DFT results

- Hf3NbO8 (space group Pmm2): SevenNet-l3i5 (machine-learned potential) volume per atom 11 Å³ per atom
- ZrW2TiSi4 (space group Pm), +1.5% biaxial strain in the (001) plane: MACE-MPA-0 (machine-learned potential) (remark: doubtful: it relaxed to a cell whose proportions differ from the given one's by over 8%) volume per atom 15 Å³ per atom
- Sr2ZrTiO6 (space group P4/mmm): RPBE volume per atom 14 Å³ per atom
- HfZr3Se8 (space group P-3m1), +1.5% biaxial strain in the (0001) plane: LDA volume per atom 24 Å³ per atom
- Cs2CuNbSe4 (space group Fddd), at 1 GPa: PBEsol volume per atom 31 Å³ per atom; vs experimental value: Cs2CuNbSe4 (Fddd) at ambient pressure: volume = 33.39 Å³/atom (293 K, diffraction)
- InTe (space group R3m): PET-OMAD-S+D3(BJ) (machine-learned potential) volume per atom 33 Å³ per atom; vs experimental value: InTe (Fm-3m): volume = 29.22 Å³/atom (diffraction)
- InGa2Al3N6 (space group Pm): r²SCAN volume per atom 12 Å³ per atom
- TaWS2Te2 (space group P-6m2): r2SCAN+D3(BJ) volume per atom 22 Å³ per atom